Calculations on BaIn2Te2Se2 [C2] with r2SCAN yield a maximum phonon frequency at Γ (simulation cell) of 220.6 cm^-1 and a mixing energy relative to BaIn2Te4 and BaIn2Se4 in the I422 structure of 13.46 meV per atom.
With SevenNet-l3i5 (machine-learned potential), we obtain for NaRbK2OI2 [I4mm] a B0 of 14 GPa.
With PBEsol, we obtain for wurtzite-derived Zn3MoN4 ((001) in-plane biaxial strain of -3%, no out-of-plane cell relaxation) (remark: without LO-TO splitting) a highest phonon wavenumber at q = 0 (without LO–TO splitting) of 870 cm^-1.
Calculations on Te [P3121] (-0.5% uniaxial strain along [0001]) with HSE06 yield a lowest zone-centre optic mode frequency (negative when imaginary) of 82.81 cm^-1.
With PBEsol, we obtain for rhombohedral SrCaNBr [R3m, rhombohedral] (remark: without LO-TO splitting) a highest phonon wavenumber at q = 0 (without LO–TO splitting) of 394 cm^-1.
With r2SCAN, we obtain for tetragonal Sn4Te5 [I4/m, tetragonal] a B0 of 35 GPa.
With PET-OMAD-S (machine-learned potential), we obtain for rhombohedral Co2NiCu3Sn6 [R-3, rhombohedral] (at 8 GPa) an average volume per atom of 16.2 Å^3/atom.
With PET-MAD-S 1.6 (machine-learned potential), we obtain for orthorhombic Y2ZnGa [Amm2, orthorhombic] an average volume per atom of 23.9 Å^3/atom.
Calculations on rhombohedral ordered Mg0.6Zn0.4Se0.4Te0.6 [R3m, rhombohedral] with PBEsol (remark: without LO-TO splitting) yield a highest phonon wavenumber at q = 0 (without LO–TO splitting) of 317 cm^-1.
In the lab, TiSe2 (P-3m1) shows a band gap of 0.08 eV (1T, normal (undistorted) phase, single crystal, ARPES). Calculations on 1T-TiSe2 [P-3m1] with HSE06+D3(BJ) yield a calculated bandgap of 0.00 eV.
Calculations on rhombohedral Ge3SeS5 [R3, rhombohedral] with rVV10 yield a B0 of 40 GPa.
Calculations on Zr5TiO6 [P-6] with PBEsol yield an E_form of -2.76 eV per atom.